Computed values

When ordered CdS0.25Se0.5Te0.25 (space group P3m1) (+1.5% (0001) biaxial strain) is calculated with PET-OMat-S (machine-learned potential), the V/N is 31.0 Å3/atom. When ordered W0.25Mo0.75Te2 (space group Imm2) (+1% (010) biaxial strain) is calculated with r2SCAN+rVV10, the harmonic average of the effective mass of holes over crystal directions is 1.252 m_e. When an isolated sheet of ZrMo2O8 (zirconium(IV) molybdate) (+0.8% in-plane uniaxial strain perpendicular to the shortest lattice vector) is calculated with PBEsol, the electron effective mass m* is 0.64 m_e. We ran PBEsol on Al2Ni4MoNb (space group P4/mmm) (+1.5% [001]/[100] shear strain) and found that its avg. NN distance r_NN is 2.521 angstrom, its min. Mo–1NN distance is 2.520 angstrom and its largest Mo–ligand distance in the first coordination shell is 2.538 angstrom. When NiNaRbF4 (space group I4mm) is calculated with PBEsol, the volumetric mass density is 3.846 g/cm^3, the avg. NN distance r_NN is 2.145 angstrom, the a-axis lattice constant is 3.992 angstrom, the c is 13.18 angstrom and the ⟨d⟩ from the Rb site to its 9 NNs is 2.845 angstrom. When InB3N2As2 (space group R3m) is calculated with PBEsol, the V/N is 12.3 Å3/atom. When ordered Mg0.25Zn0.75S0.5Se0.5 (space group P3m1) (-0.75% uniaxial strain parallel to [0001]) is calculated with HSE06, the theoretical minimum vertical band gap is 2.606 eV. When O1-NiO2 (space group P-3m1) (+0.5% biaxial strain in the (0001) plane) is calculated with PET-MAD-S 1.6+D3(BJ) (machine-learned potential), the strain energy E_s is 0.725 meV per atom and the mean in-plane stress (negative in compression) is 2.216 GPa. When Sn3HfS8 (space group C2/m) (+0.5% (100) biaxial strain) is calculated with r2SCAN+D3(BJ), the theoretical minimum vertical band gap is 1.371 eV. When ordered W0.5Mo0.5Se0.25Te1.75 (space group P3m1) (-2% (0001) biaxial strain) is calculated with HSE06@PBE, the theoretical minimum vertical band gap is 1.386 eV. We ran PBE on AlFeLa2O6 (space group R-3) (-3% uniaxial strain parallel to [0001]) and found that its largest single-site spin moment (m_max) is 3.829 μ_B. Measurements on BP (F-43m) find a shear modulus of 136 GPa and a Young's modulus of 324 GPa. We ran rVV10 on BP (boron monophosphide) (space group R3m) and found that its VRH shear modulus G is 43.84 GPa, its E_Hill is 108.2 GPa, its second-order elastic constant C11 is 389.6 GPa, its second-order elastic constant C12 is 102.2 GPa and its second-order elastic constant C13 is -0.57 GPa. We ran MS2 on an isolated sheet of TiSSe and found that its theoretical bandgap energy is 0.00 eV. When NbSi4C5 (space group I-4m2) is calculated with GFN1-xTB (tight binding), the density of states at the Fermi energy is 0.570 states/eV per atom. When GaInS3 (space group R3c) is calculated with SevenNet-l3i5+D3(BJ) (machine-learned potential), the compression modulus is 70 GPa. When ordered Si2.5Ge0.5C2 (space group I-4m2) is calculated with MACE-MPA-0 (machine-learned potential), the lowest ω_opt(Γ) (< 0 if imaginary) is 112.5 cm^-1. When ZnGeO2 (space group Pnma) is calculated with rev-vdW-DF2, the E_f is -1.17 eV/atom. When Sn2O3 (ditin trioxide) (space group P2_1/c) is calculated with PBEsol, the harmonic average of the effective mass of holes over crystal directions is 1.576 m_e. Measurements on unstrained BaTiO3 (Amm2) find a volume of 12.87 Å³/atom (diffraction). We ran PBE on orthorhombic perovskite barium metatitanate (-1% (001) biaxial strain) and found that its V/N is 13.4 Å3/atom. When Sr2AlNbO6 (strontium aluminum niobate) (space group P4/mmm) (+0.8% (001) biaxial strain) is calculated with CHGNet 0.3.0+D3(BJ) (machine-learned potential), the strain energy E_s is 1.708 meV per atom and the mean in-plane stress (negative in compression) is 2.869 GPa. Measurements on unstrained Ga2Th (I41/amd) find a volume of 22.10 Å³/atom (diffraction). We ran AM05 on Ga2Th (space group I4_1/amd) (+1.6% (001) biaxial strain) and found that its V/N is 22.0 Å3/atom. When L12 Ni3Ga is calculated with PBEsol, the V/N is 11.0 Å3/atom. We ran HSE06 on NaSi2N3 (space group Cmc2_1) (-1.6% uniaxial strain parallel to [010]) and found that its theoretical bandgap energy is 5.81 eV. When wurtzite MgO (space group P63mc) (+1.8% shear strain between [1-100] and [0001]) is calculated with PBE, the electron effective mass m* is 0.34 m_e.